1. wolframite-type ScNbO4 (P2/c), tantalum incorporated on the scandium sublattice, 1/4 substitution: HSE06 calculated widest gap near the Fermi level 3.305 eV, calculated gap between filled and empty levels 1.355 eV, net spin moment of the cell 2 μB, largest spin moment on one atom 0.530 μB; vs measured: undoped ScNbO4 (monoclinic wolframite-type, P2/c): band gap 4.8 eV (powder, UV-vis diffuse reflectance)
2. WFe2Al (P4/mmm), Sn substituting for Al, 1 in 8: r2SCAN (remark: doubtful: the cells may be in different spin or electronic states, so their differences needn't come from the stated change) substitution energy -1.4 eV
3. bismuth aluminum telluride (BiAlTe3) (P21/m), (010) facet, film 12.4 angstroms in thickness: MS0 (remark: doubtful: it includes the strain energy of another functional's geometry) surface energy 0.2 J/m2
4. Nb10AgAu intermetallic (C2/m): PET-MAD-S 1.6 (machine-learned potential) transverse speed of sound in a polycrystal 2.097 km/s, elastic Debye temperature 268.9 K
5. Mg3Y3IrZn2 intermetallic (P-62m), (10-10) facet, film 6.2 angstroms in thickness: HSE06 calculated band gap 0.0 eV
6. Y3Sb2S (P-3m1), (11-20) facet, film 12.5 angstroms in thickness: HSE06 density of states within about 0.2 eV of the Fermi level 0.273 states/eV per atom
7. Ag2H2F5 (Immm), (010) facet, film 7.2 angstroms in thickness: r2SCAN+SOC (remark: doubtful: it includes the strain energy of another functional's geometry) surface energy 0.2 J/m2
8. YIn7 intermetallic (Fm-3m), thallium incorporated on the indium sublattice (next to 10 In and 2 Y), 1/28 substitution: mBEEF (remark: doubtful: it includes the strain energy of another functional's geometry) substitution energy 0.1 eV